DFT results

* NbMo3S8 in Imm2, #44: PBE+D3(BJ) calculated E_gap 0.00 eV
* Zn2SnGeO6 in R3: GGA-PBE calculated E_gap 1.64 eV
* hexagonal CdTe in P6_3mc, #186: TPSS calculated E_gap 1.04 eV [lab value: CdTe (P63mc): band gap 1.47 eV (film, UV-Vis absorption)]
* Na2TaNbO6 in P4/mmm, #123, (001)-plane biaxial strain: -3%, cell clamped out of plane: HSE06@PBE calculated E_gap 3.68 eV
* CoBr2, sheet, +1.5% biaxial strain in its plane: GGA-PBEsol calculated E_gap 0.00 eV
* AlBNAs in R3m, -2.25% biaxial strain in the (0001) plane: GGA-PBE (remark: doubtful: so small a gap may close between the k-points) calculated E_gap 0.05 eV
* Hf2SnGeO8 in Cmmm, #65, -1.5% equibiaxial strain in (010): WC calculated E_gap 2.21 eV
* SrPbZrTiO6 in P4mm, #99, lattice parameters set to BaPbZrTiO6 values: GGA-PBEsol calculated E_gap 1.78 eV
* GaSb in F-43m, #216, lattice parameters set to GaBi values: HSE calculated E_gap 0.00 eV [lab value: unstrained GaSb (ZnS type, F-43m): band gap 0.7 eV (298 K)]
* CoCrO4 in Cmcm, #63, (010)-plane biaxial strain: +2.4%, cell clamped out of plane: GGA-PBE calculated E_gap 0.00 eV
* CuMnO2 in P-1, #2, P = 1.5 GPa: r²SCAN calculated E_gap 0.85 eV
* BiSb3Se3Te3, nanosheet: rSCAN calculated E_gap 0.72 eV
* Ag3Cu3Sn2 in P-6m2, #187, +1.2% strain applied along the [1-100] axis: GGA-PBEsol calculated E_gap 0.00 eV
* KCdI3 in Pm-3m, #221, P = 6 GPa: r²SCAN calculated E_gap 0.28 eV
* WSbF in P-6m2, #187: LAK calculated E_gap 0.00 eV
* W3MoS4Se4 in Pmm2, #25, P = 2 GPa: HSE06@PBE calculated E_gap 1.20 eV
* CaCO3 in Ama2, at 10 GPa: GW (G₀W₀@PBE) calculated E_gap 7.43 eV
* MoZrS4 in Cmmm, #65, P = 3 GPa: PW91 calculated E_gap 0.00 eV
* La2NiZnSb4 in P-4m2, #115, -2.4% equibiaxial strain in (110): PW91 calculated E_gap 0.00 eV
* Sr2HfSnO6 in I4/m, #87, lattice parameters set to Sr2TiSnO6 values: PBE0 calculated E_gap 7.32 eV
* Nb2VN3 in Cm, +3% uniaxial strain along [001], other dimensions held: GGA-PBE calculated E_gap 0.00 eV
* Mo3CrS4Se4 in P3m1, #156: rVV10 calculated E_gap 0.00 eV
* PbAl2ZrO6 in R32, #155: B3LYP calculated E_gap 3.67 eV
* pyrite-type HAlO2, relaxed from P213: HSE06@PBE calculated E_gap 7.34 eV